Calculated properties

## ordered Al<sub>0.6</sub>In<sub>0.4</sub>P<sub>0.4</sub>Sb<sub>0.6</sub> (Imm2)
DFT-r2SCAN results
computed E<sub>g</sub>: 1.09 eV

## Rh<sub>8</sub>Nb (I4/mmm)
DFT-r2SCAN results
formation energy per atom: -0.24 eV atom⁻¹

## BiBa<sub>6</sub>K<sub>3</sub>Sb<sub>2</sub>O<sub>3</sub> (C2/m)
DFT-PBEsol results
average volume per atom: 29.9 Å3/atom

## SnNiY (P-62m), (10-10) facet, thickness t = 12.5 Å
r2SCAN+rVV10 results
computed E<sub>g</sub>: 0.00 eV

## W<sub>5</sub>As<sub>4</sub> (I4/m), (110) facet, thickness t = 6.8 Å
r2SCAN+SOC results
N(E) within ~0.2 eV of E<sub>F</sub>: 0.625 states/eV per atom

## RhPtAg (P4/nmm)
WC results
N(E) within ~0.4 eV of E<sub>F</sub>: 0.974 states/eV per atom

## YCaS<sub>2</sub> (R-3m), point defect Pb<sub>Ca</sub>, 1/7 substitution
DFT-r2SCAN results
ΔE<sub>sub</sub>: 4.25 eV

## Ti<sub>3</sub>B<sub>4</sub> (C2/m), point defect Al<sub>B</sub> (3-fold site), 1/20 substitution
DFT-HSE06 results
ΔE<sub>sub</sub>: 4.05 eV

## ZnCd<sub>2</sub>Te<sub>3</sub> (Cc), (010) facet, thickness t = 20.2 Å
DFT-PBEsol results
surface energy per unit area: 0.29 J m-2

## Pt2PdTe6, (11-20) film, about 10 Å thick ({10-10} on the underlying hexagonal axes), with Se for the outermost Te
DFT-HSE06 results
computed E<sub>g</sub>: 0.00 eV

## Zr<sub>6</sub>C<sub>2</sub>NSe<sub>3</sub> (C2/m), point defect Cl<sub>Se</sub> (site 1 of 2), 1/9 substitution
DFT-HSE06 results
N(E) within ~0.4 eV of E<sub>F</sub>: 0.356 states/eV per atom

## ordered Mg<sub>0.2</sub>Zn<sub>0.8</sub> (C2/m), point defect v<sub>Mg</sub>[0], 30-atom supercell, Zn-rich conditions
N12 results
remark: doubtful: it includes the strain energy of another functional's geometry
formation energy E<sub>f</sub>: 0.90 eV

## RbLi2AcBi2 (P-3m1)
BEEF-vdW results
remark: doubtful: it includes the strain energy of another functional's geometry
formation energy per atom: -0.66 eV atom⁻¹

## ordered AlAs<sub>0.4</sub>Sb<sub>0.6</sub> (Cm), point defect Sn<sub>Sb</sub> (site 2 of 2), 1/9 substitution
N12 results
remark: doubtful
net μ<sub>spin</sub> per cell: 0.008 μ_B
highest spin moment of any atom: 0.001 μ_B

## MoYO<sub>3</sub> (Pnma), (100) facet, thickness t = 11.8 Å
HISS results
remark: not the ground state
valence band maximum below the vacuum level: 4.10 eV

## 2H-WSe<sub>2</sub>, point defect Ru<sub>W</sub>, 1/8 substitution
r2SCAN+D3(BJ) results
computed maximum gap around the Fermi energy: 0.269 eV
computed occupied-unoccupied gap: 0.000 eV
lab value: undoped WSe2 (2H, P63/mmc): band gap = 1.3 eV (time-resolved ARPES)